Within r2SCAN, In4 S20 Sn3 Ta3 (space group Pm) is found to have a volume of 24.1 Å³/atom.

Measurements on NaF (Fm-3m) find a volume of 12.49 Å³/atom (341 K, diffraction). Within r2SCAN+rVV10, NaF (space group P63/mmc) is found to have a volume of 12.0 Å³/atom.

Within r2SCAN+rVV10, As1 Ga2 Ge2 Te1 (space group R3m) is found to have a volume of 25.1 Å³/atom.

Within r2SCAN+rVV10, Na1 O7 Rh2 Y2 (space group Cmc2$_{1}$) is found to have a volume of 11.9 Å³/atom.

Within r2SCAN, Be4 Ga2 Si5 Th5 (space group P$\bar{6}$m2) is found to have a volume of 19.9 Å³/atom.

Ti5CN3 (space group R-3m) was studied in r2SCAN, where its volume equals 10.6 Å³/atom.

Within r2SCAN+rVV10, Ga1 Nb1 Si1 (space group Fdd2) is found to have a volume of 15.4 Å³/atom.

Co5 Ni1 Pt2 (space group P2/m) was studied in r2SCAN, where its volume equals 12.1 Å³/atom.

Al5 Cu2 Mn9 (space group R$\bar{3}$m) was studied in r2SCAN, where its volume equals 13.8 Å³/atom.

Within r2SCAN, Cd1 Pt1 (space group Pmma) is found to have a volume of 17.1 Å³/atom.

In the lab, LiAlO2 (P41212) shows a volume of 10.43 Å³/atom (345 K, diffraction). alpha-lithium aluminate was studied in r2SCAN, where its volume equals 8.0 Å³/atom.

Ag1 Cu2 P1 Se4 (space group I$\bar{4}$) was studied in HSE06+D3, where its volume equals 21.1 Å³/atom.

Within r2SCAN+rVV10, CsHf5Nb3Zn2Bi4 (space group Pmm2) is found to have a volume of 26.0 Å³/atom.

Within r2SCAN+U, Co1 K2 O12 Te3 (space group R$\bar{3}$m) is found to have a volume of 13.7 Å³/atom.

Within r2SCAN, Pt5 Sb1 Y1 (space group R$\bar{3}$) is found to have a volume of 18.2 Å³/atom.

Within r2SCAN, Ca1 Ga6 Ni4 (space group P$\bar{6}$m2) is found to have a volume of 14.7 Å³/atom.

AgAl3P2Te2 (space group P-4m2) was studied in r2SCAN+rVV10, where its volume equals 24.9 Å³/atom.

Within r2SCAN+rVV10, O8 P2 W1 (space group C2/m) is found to have a volume of 12.1 Å³/atom.

BeGeN2 (space group Pna21) was studied in r2SCANh, where its volume equals 9.1 Å³/atom.

Bi1 O28 Ta3 Y12 (space group P2) was studied in r2SCANh, where its volume equals 13.3 Å³/atom.

Within HSE06, Mo2 O8 Pt1 (space group C2/c) is found to have a volume of 12.1 Å³/atom.

O1 Sb2 Sc4 (space group I4/mmm) was studied in r2SCAN, where its volume equals 20.0 Å³/atom.

Re1 Si6 W2 (space group Fmmm) was studied in r2SCAN, where its volume equals 13.3 Å³/atom.

Mg5Bi2Te2 (space group P-4m2) was studied in r2SCAN+rVV10, where its volume equals 31.9 Å³/atom.

Within r2SCAN+rVV10, K2ZnTe2 (space group P42/mcm) is found to have a volume of 34.5 Å³/atom.

Within r2SCAN, LiSc2(SH)S3 (space group Pm) is found to have a volume of 19.7 Å³/atom.

Within r2SCAN, Cs1 Ir12 Sc4 Sn2 Zn2 (space group P4/mmm) is found to have a volume of 18.1 Å³/atom.

Within r2SCAN, Ca2 Na1 O4 Y1 (space group I$\bar{4}$2m) is found to have a volume of 13.7 Å³/atom.

Within r2SCAN, Ir2 Mo1 Re1 (space group Cmcm) is found to have a volume of 14.5 Å³/atom.

Within r2SCAN, Sc3Ni5B2 (space group P4/mbm) is found to have a volume of 12.3 Å³/atom.

In experiments on IrSbS (Pca21), the volume is 18.23 Å³/atom (diffraction). IrSbS (space group Pca21) was studied in r2SCAN+rVV10, where its volume equals 18.5 Å³/atom.

Within r2SCAN+rVV10, CsHf24Sb20Te8 (space group P-6m2) is found to have a volume of 28.7 Å³/atom.